Simulation summary

Crystal; Symmetry; Case; Functional; Remark; Result; lab value
Ge2 Se1 Sn1 Te2; P-3m1; -; TPSS; doubtful: it includes the strain energy of another functional's geometry; heat of formation -0.2 eV atom⁻¹; -
Al2 Pt1; I4/mmm; -; r²SCAN; -; lowest q = 0 optical phonon frequency ν_opt (minus sign if imaginary) 154.8 cm^-1; -
Al4 As1 Sb3; P-43m; -; GGA-PBE; -; lowest q = 0 optical phonon frequency ν_opt (minus sign if imaginary) 69.11 cm^-1; -
Ca2 N2 W1; C2/m; (100) in-plane biaxial strain of +3%; GGA-PBE; -; "N(E) within ~0.2 eV of E_F 0.428 states/eV per atom; E_strain 14.43 meV/atom; average of the two in-plane principal stresses (tension taken as positive) 4.426 GPa"; -
C1 N1 Ta1 V1; P4/mmm; -; GGA-PBEsol; -; "N(E) within ~0.2 eV of E_F 0.658 states/eV per atom; average v_F 4.825 10⁵ m/s; near-E_F spin polarization 17.72 %; largest local magnetic moment (spin contribution) 0.307 μ_B"; -
H6 Na2 S6 Sn1; -; two-dimensional (2D) nanosheet; GGA-PBEsol; -; m_e* 1.00 mₑ; -
Ba1 Ni2 Sb2 Ti1; R3m; [0001] axis strained uniaxially by +1%; GGA-PBEsol; -; strain averaged over the two transverse directions -0.265 %; -
Co1 Ta1 W2; F-43m; (001) in-plane biaxial strain of +1%; GGA-PBEsol; not the ground state; net magnetic moment μ 0.4 Bohr magnetons per atom; -
Bi1 Hf2 K1 O6; Pmm2; [010] axis strained uniaxially by +3%; RPBE; -; cell volume per atom 15 Å³/atom; -
Ga1 In2 O6 Sc1; R3; [11-20] axis strained uniaxially by -1.6%; LDA; -; cell volume per atom 11 Å³/atom; -
MnFe2Ni3; C2/m; -2% uniaxial strain along [100]; MACE-MPA-0 (machine-learned potential); -; "E_strain 2.886 meV/atom; applied uniaxial stress (σ > 0 for tension) -3.973 GPa"; -
Al2 Co1 Ta1; I4/mmm; -; GGA-PBEsol; not the ground state; net magnetic moment μ 0.1 Bohr magnetons per atom; -
rock-salt LuS; Fm-3m; -; PET-OMat-S (machine-learned potential); -; cell volume per atom 19 Å³/atom; volume = 18.85 Å³/atom (diffraction)
C1 Eu1 O3; R3m; -; HSE; -; largest local magnetic moment (spin contribution) 6.731 μ_B; -
Cr1 Mo1 O5 S1; Pm; (001) in-plane biaxial strain of -1.5%; PBE+D3(BJ); without LO-TO splitting; highest Γ-point phonon frequency 1008 cm^-1; -
In1 Pd2 Sb1; P21; external pressure of 4 GPa; MACE-MPA-0 (machine-learned potential); -; cell volume per atom 18 Å³/atom; -
Nb1 O4 Ru1; Cmmm; (100) in-plane biaxial strain of +0.8%; PET-OMat-S (machine-learned potential); -; cell volume per atom 12 Å³/atom; -
F6 Li1 Sc1 Tl2; Fm-3m; external pressure of 6 GPa; GGA-PBE; doubtful; directionally averaged hole effective mass (harmonic mean) 1.294 mₑ; -
Al2 Ga1 In1 Se6; P-6m2; -; MACE-MPA-0+D3(BJ) (machine-learned potential); without LO-TO splitting; highest Γ-point phonon frequency 319 cm^-1; -
As1 B2 N1; P-4m2; (110)-plane biaxial strain: +1%, cell clamped out of plane; r²SCAN; "doubtful: the differences between the cells may be largely numerical noise or rounding; without LO-TO splitting"; highest Γ-point phonon frequency 850 cm^-1; -
γ-TiAl; P4/mmm; external pressure of 6 GPa; GGA-PBE; -; lowest q = 0 optical phonon frequency ν_opt (minus sign if imaginary) 281.9 cm^-1; -
Al1 As1 B1 Sb1; Pmc21; ordered Pm structure with 67% unlike-atom pairs; GGA-PBEsol; -; "ρ 4.788 g/cm3; average nearest-neighbour interatomic distance 2.272 Å"; -
TiNbAlC; P-6m2; +1% uniaxial strain along [0001]; GGA-PBEsol; -; "lattice parameter a 3.045 Å; lattice constant c 13.94 Å; ρ 5.334 g/cm3; average nearest-neighbour interatomic distance 2.308 Å; shortest Al–neighbor distance in the first coordination shell 2.877 Å; distance from aluminum to the furthest atom in its first coordination sphere 3.045 Å"; -
O8 Ta3 W1; Cmmm; -; optB86b-vdW; -; N(E) within ~0.4 eV of E_F 0.422 states/eV per atom; -
Ge2 Pd2 Sr1; I4/mmm; using the SrNi2Ge2 cell parameters; GGA-PBE; -; N(E) within ~0.2 eV of E_F 0.598 states/eV per atom; -
Bi1 O7 Sb1 Y2; Imma; [001]–[010] shear strain: +1.8%; GGA-PBE; -; "E_strain 1.283 meV/atom; shearing stress 1.585 GPa"; -
eta-AuSn4; Ccce; -; PET-OMAD-S (machine-learned potential); -; cell volume per atom 25 Å³/atom; AuSn4 (Aea2): volume = 24.84 Å³/atom (diffraction)
C4 Hf3 Nb1; Pm-3m; external pressure of 8 GPa; GGA-PBEsol; doubtful; DOS(E_F) 0.198 states/eV per atom; -
Cs2Y2S3O; Pm; -; r²SCAN; doubtful; directionally averaged hole effective mass (harmonic mean) 0.742 mₑ; -
Al1 Ga1 In4 S3 Se3; Cm; (001) in-plane biaxial strain of +1%; SevenNet-l3i5+D3(BJ) (machine-learned potential); doubtful: it relaxed to a cell whose proportions differ from the given one's by over 8%; cell volume per atom 23 Å³/atom; -
In2AlP3; P3m1; -1% biaxial strain in the (11-20) plane; GGA-PBE; -; "E_strain 2.102 meV/atom; average of the two in-plane principal stresses (tension taken as positive) -1.370 GPa"; -
nordenskiöldine (CaB2SnO6); -; -; PET-OMat-S (machine-learned potential); -; cell volume per atom 11 Å³/atom; volume = 10.96 Å³/atom (diffraction)